HSE06 gives Bi1 H1 Sr2 (space group P4/nmm) a calculated band gap of 1.30 eV.

HSE06 gives orthorhombic perovskite PrInO3 (remark: 4f levels left out) a calculated band gap of 4.28 eV.

HSEsol predicts that Bi17 O36 Sb1 Sc6 (space group P1) has a calculated band gap of 3.35 eV.

HSEsol predicts that Cs7 Ge4 Hg4 Rb1 Te16 (space group F222) has a calculated band gap of 1.15 eV.

HSE06 predicts that Cu2 In2 S1 Se3 (space group C2) has a calculated band gap of 0.91 eV. In the lab, CuInSe1.5S0.5 (alloy, I-42d) shows a band gap of 1.1 eV (film, 295 K, optical transmission).

r²SCAN+rVV10 gives ReAl31Sb8As24 (space group R3m) a calculated band gap of 0.47 eV.

HSE06 predicts that As1 Cu1 In2 Te2 (space group I-4m2) has a calculated band gap of 0.63 eV.

HSE06 predicts that Hg5 In2 S8 (space group C2) has a calculated band gap of 1.18 eV.

r²SCAN+rVV10 predicts that La1 Ni1 Sb2 (space group P4/nmm) has a calculated band gap of 0.00 eV.

HSE06 predicts that Ba8 Ga1 La15 O32 (space group R-3m) (without spin polarization) has a calculated band gap of 4.49 eV.

r²SCAN+rVV10 predicts that Cr1 Te5 (space group P-1) has a calculated band gap of 0.00 eV.

HSE06 gives MnZr7Mo8O32 (space group P1) a calculated band gap of 1.52 eV.

HSE06 gives wurtzite ZnTe a calculated band gap of 2.26 eV. Experimentally, ZnTe (P63mc) has a band gap of 2.3 eV (nanostructure, micro-photoluminescence of single nanowires at room temperature).

HSE06 predicts that K2 S5 (space group P2_12_12_1) has a calculated band gap of 2.67 eV.

HSE06 predicts that Ca2CdSb2 (space group Pnma) has a calculated band gap of 0.93 eV.

HSE06 predicts that η-Hf3N2 has a calculated band gap of 0.00 eV.

G0W0 with spin-orbit coupling predicts that Cl9 N1 W2 (space group P2_1/c) has a calculated band gap of 2.93 eV.

HSE06 gives C1 Li2 N2 (space group I4/mmm) a calculated band gap of 4.92 eV.

HSE06 gives O9 Pr3 Re2 (space group P-1) (remark: 4f levels left out) a calculated band gap of 1.15 eV.

HSE06 predicts that Al2 Ga1 In1 O6 (space group C2/c) has a calculated band gap of 3.60 eV.

HSE06 gives B2 C2 Ca1 (space group I4/mcm) a calculated band gap of 1.00 eV.

r2SCAN predicts that Ag3 Hf5 N1 (space group P6_3/mcm) (without spin polarization) has a calculated band gap of 0.00 eV.

an optimally tuned hybrid with spin-orbit coupling gives B1 Ga3 N4 (space group Cm) a calculated band gap of 3.97 eV.

HSE06 gives Cs1 Gd1 Te3 Zn1 (space group Cmcm) a calculated band gap of 2.19 eV. Experiment gives it a band gap of 2.12 eV (orthorhombic, approximate).

HSE06 predicts that Cs3 I7 In2 (space group I4/mmm) has a calculated band gap of 0.00 eV.

DD-RSH-CAM predicts that 27R-SiC has a calculated band gap of 3.14 eV. In experiments on SiC (6H, P63mc), the band gap is 3.0 eV (UV-Vis-NIR transmission).

r²SCANh predicts that Al3 Ga28 In1 O48 (space group P1) has a calculated band gap of 4.11 eV.

HSEsol predicts that Sc2 Se1 Si1 (space group I4_1/amd) has a calculated band gap of 0.00 eV.

r2SCAN gives Er5 P12 Ru19 (space group P-62m) (remark: 4f levels left out) a calculated band gap of 0.00 eV.

r2SCAN predicts that MgTi16Fe15 (space group Fm-3m) has a calculated band gap of 0.00 eV.

HSE06 predicts that Cu1 In2 P1 S2 (space group Cm) has a calculated band gap of 1.15 eV.

DD-r²SCANH with spin-orbit coupling predicts that Ag3Cd2F7 (space group Cmc21) has a calculated band gap of 4.09 eV.